Simulation summary

As measured, CdH2O2 (P-3m1) has a band gap of 4.45 eV (nanostructure, 40 nm, optical absorption). DFT-LDA gives V_Cd (q = 0) in β-CdH2O2 (30-atom cell) a calculated widest gap near the Fermi level of 1.766 eV and a calculated gap between filled and empty levels of 0.000 eV.